Q: What does HSEsol give for nickel monosulfide (space group No. 166)?
A: The electronic DOS in a window of about ±0.2 eV centered on the Fermi energy is 0.501 states/eV per atom and the avg. Fermi velocity vF is 5.652 10⁵ m/s.

Q: What does LAK give for CsLiMnTe2 (space group No. 119) (remark: not the ground state)?
A: The directional harmonic mean hole mass ⟨1/mh*⟩⁻¹ is 0.536 mₑ and the maximum site-projected spin moment is 4.414 μ_B.

Q: What does hybrid DFT (HSE06) give for SrCdBiF (space group P4/nmm) (-1% uniaxial strain along [110])?
A: The V/N is 25 Å^3/atom.

Q: What does DFT (LDA) give for TiGaB (space group No. 187)?
A: The θD from elastic constants is 630.1 K.

Q: What does DFT (LDA) give for LiZnCl3 (space group No. 36)?
A: The V/N is 19 Å^3/atom.

Q: What does B1WC give for α-copper gallium oxide?
A: The calculated direct band gap is 3.464 eV.
As measured, CuGaO2 (Pna21) has an optical gap of 1.47 eV (at an unstated temperature, by diffuse reflectance, on a powder).

Q: What does HISS give for Pd2Ga2Ge (space group No. 164)?
A: The calculated band gap is 0.0 eV.

Task: estimate the GW (G0W0@r2SCAN) result for K2YBiTe4 (space group P2/m).
Answer: calculated band gap 2.5 eV

Task: estimate the DFT-PBEsol result for Zr2Au2GaAl (space group P-6m2).
Answer: electronic DOS in a window of about ±0.2 eV centered on the Fermi energy 0.762 states/eV per atom, shear modulus (VRH average) 59.00 GPa, VRH-averaged elastic modulus E 154.8 GPa, C11 263.1 GPa, C12 99.24 GPa and C13 106.3 GPa

Q: What does vdW-DF2 give for Pb2Sn2Se3Te (space group Cm)?
A: The V/N is 34 Å^3/atom.

Task: estimate the r2SCAN+SOC result for Be3CdSe2Te2 (space group No. 160).
Answer: V/N 23 Å^3/atom

Q: What does DFT-PBEsol give for YGaAl2N4 (space group Pmm2)?
A: The polycrystalline transverse sound velocity is 3.680 km s⁻¹ and the θD from elastic constants is 532.9 K.